Simulation summary

θ-alumina, (100) face, thickness t = 17.4 Å by GGA-PBE → theoretical smallest direct gap 4.410 eV; vs measured: bulk Al2O3 (R-3c): band gap 8.8 eV
CdHgBe2S4 (P3m1), (11-20) face, thickness t = 7.5 Å by PBE0@PBE → theoretical smallest direct gap 3.506 eV
W2S3Se (Pmc21), sheet, 2 layers by optB88-vdW → theoretical smallest direct gap 1.507 eV
ordered ZnS0.8Te0.2 (I-4m2) by r²SCAN → theoretical smallest direct gap 1.708 eV
ordered Na0.5Li0.5C (Imm2), (100) face, thickness t = 6.1 Å by HSE06@PBE → theoretical smallest direct gap 4.495 eV
zinc sulfide (ZnS) (P42/mnm), (001) face, thickness t = 3.8 Å by HSE06@PBE → theoretical smallest direct gap 4.456 eV; vs measured: bulk ZnS (β, F-43m): band gap 3.6 eV (0 K)
hexagonal Li3P (P63/mmc), (11-20) surface, 10.6 Å film by PBE+D3 → theoretical smallest direct gap 0.986 eV
sodium yttrium fluoride (NaYF4), (11-20) film, parent-cubic {110} orientation, thickness of about 8 Å, with replacement of the outermost yttrium by thallium by GGA-PBE → theoretical smallest direct gap 3.669 eV